First-principles data

At the HSEsol level, Y2Ti3O9 in Pnma shows a calculated smallest direct band-gap energy Eg,dir of 4.27 eV, a calculated density of 4.86 g/cm³ and a signed distance to the hull of all other phases (positive above) of 43 meV/atom. According to r²SCAN, MgSb4O8 in P1 has an electronic dielectric permittivity εel (r2SCAN meta-GGA) of 4.18. According to r²SCAN+rVV10, BiAgS2 in Pnma has a bulk modulus B of 44 GPa. At the r²SCAN level, Ba2LaCu2CoO7 in Pmmm shows a G of 59 GPa and an E of 151 GPa. According to r²SCAN, CuThSe in P4/nmm (remark: the magnetic order is undecided) has a maximum magnetic moment on an individual atom of 0.16 μ_B, a μ_0M_s of 0.08 T and a spin polarization ratio at the Fermi energy (absolute value) of 32 %. According to r²SCAN, the (0001) surface of KZnSb in P63/mmc (remark: on (0001), next to K, Sb and Zn) has an energy barrier for dissociating gaseous H2 on the surface (r²SCAN) of 1.087 eV, a dissociative chemisorption energy of H2 with fragments on neighbouring sites at the r²SCAN level of 0.84 eV and a transition-state energy ETS for dissociative adsorption of H2 (r²SCAN) of 1.09 eV. At the r²SCAN+rVV10 level, PbSbO2Cl in Cmcm shows an atomic volume of 19 Å³ per atom. Measurements on it find a volume of 18.69 Å³/atom (diffraction). At the r²SCAN level, TaZr2C3 in I4/mmm shows an adsorption energy E_ads of F at the r2SCAN level of -1.384 eV. At the r²SCAN level, Nb2TiO7 in P1 shows a G of 67 GPa and an E of 177 GPa. According to r²SCAN+rVV10, chalcopyrite CuTlSe2 has an elongation of the equilibrium crystal habit of 1.01, a flatness of the equilibrium crystal habit of 1, a ⟨γ⟩_Wulff of 0.51 J m⁻², an E_f of a 5 nm nanoparticle of -0.182 eV per atom, a sphericity of the equilibrium crystal shape of 0.98 and a relative area of the {001} form in the equilibrium morphology of 1 %. At the RPBE level, Ga3Zr10Sb3(0001) in P-62m shows a ΔE_O (RPBE) of -3.35 eV and a difference in adsorption energy (O minus CO) calculated with the RPBE functional of -0.76 eV. According to the study of adsorption in HSE06 (starting from r²SCAN's structures), Zn3Sr4Ge(001) in Pmm2 has an Ead of H using HSE06 of -0.57 eV, an Ead of N using HSE06 of -0.70 eV and an E_ads(H) − E_ads(N) (HSE06) of 0.14 eV. At the r²SCAN level, Os2Zr4N(111) in Fd-3m shows a specific surface energy of 2.3 J m⁻². At the r²SCAN level, Ti4CaSr3O12 in Pm shows an electronic dielectric permittivity εel (r2SCAN meta-GGA) of 5.46. At the r²SCAN level, IrInO4 in P2/c shows a total magnetic moment per atom of 0.0 μ_B/atom. At the r²SCANh level, La11In8Ga12HfO48 in F222 (no spin) shows a calculated electronic band gap of 0.0 eV. According to r²SCAN, Cu2Sc7Te2 in Imm2 has a bulk modulus B of 74 GPa. At the r²SCAN level, Ga2FeSe4 in I-4 shows a heat of formation of -0.6 eV per atom. At the r²SCAN level, Ba6SrHfB6O18 in R-3 shows a calculated density of 5.13 g/cm³, a signed distance to the hull of all other phases (positive above) of -7 meV/atom and an E_coh of 6.51 eV per atom. According to r²SCANh, Hf7CrZn16O32 in C2/m (remark: the magnetic order is undecided) has a total magnetic moment per atom of 0.0 μ_B/atom. At the r²SCAN level, RhNiGe in Pnma shows a heat of formation of -0.4 eV per atom. According to r²SCAN, Sc4As3 in I-43d has a total magnetic moment per atom of 0.4 μ_B/atom. According to r²SCAN+rVV10, Y2OsC2 in Pnma has a total magnetic moment per atom of 0.0 μ_B/atom. According to r²SCAN+rVV10, Ga2AlAsTe2Se in Cm has a heat of formation of -0.5 eV per atom. At the the study of a defect (r²SCAN, against HSE06's band edges) level, boron in an interstitial position (B_i) in CdMgSi2P4 in I-4 shows a formation energy of the defect with the Fermi level at mid-gap, under growth conditions that favour it of 3.19 eV and an interstitial formation energy at mid-gap (elemental reference) of 2.78 eV. According to r²SCAN+rVV10, B2 AlOs has a calculated density of 13.48 g/cm³, a signed distance to the hull of all other phases (positive above) of 38 meV/atom, an E_coh of 6.59 eV per atom and a DOS at the Fermi level of 0.61 per eV per atom. In experiments on it, the density is 13.288 g/cm³ (X-ray). At the r²SCAN level, Nb2Se2S in P21/m shows a heat of formation of -1.1 eV per atom. According to DFT-LDA, Ca5SrO6 in C2/m has a static dielectric constant for point-charge screening of 16.5. According to RPBE, the (10-10) surface of D019 Fe3Ge in P63/mmc has a ΔE_H (RPBE) of -0.49 eV, a ΔE_N (RPBE) of -0.20 eV and a ΔE_H* − ΔE_N* (RPBE) of -0.286 eV. According to r²SCAN, Ruddlesden-Popper Al2Ho2SrO7 (remark: 4f moments left out) has a total magnetic moment per atom of 0.0 μ_B/atom. According to r²SCAN, the (001) surface of Hf14ZrReO32 in P1 has a specific surface energy of 1.5 J m⁻². At the r²SCAN+rVV10 level, a neutral vacancy on the lead sublattice (V_Pb) in ordered PbSe0.75S0.25 in P4/mmm shows a change in total cell magnetization due to one vacancy of 0.00 μ_B.